At the MACE-MPA-0 (machine-learned potential) level, B5N2As2Sb [#160] shows a softest optical mode frequency at q = 0 (negative if unstable) of 59.61 cm^-1.

According to DFT (LDA), stannite ZnCu2GeSe4 [#121] has an average volume per atom of 20.7 Å3/atom. When ZnCu2GeSe4 (I-42m) is measured, the volume is 21.73 Å³/atom (diffraction).

At the DFT-r2SCAN level, SrCaI4 [Cmmm] shows a crystal density of 3.827 g/cm^3, a mean NN distance of 3.171 Å, a unit cell dimension a of 10.72 Å, a b-axis lattice constant of 10.73 Å, a length of lattice vector c of 4.791 Å and a mean distance between the iodine site and the 3 closest atoms of 3.216 Å.

At the DFT-PBEsol level, RhYTe [#216] (-1.6% biaxial strain in the (111) plane) shows a calculated band gap of 0.38 eV.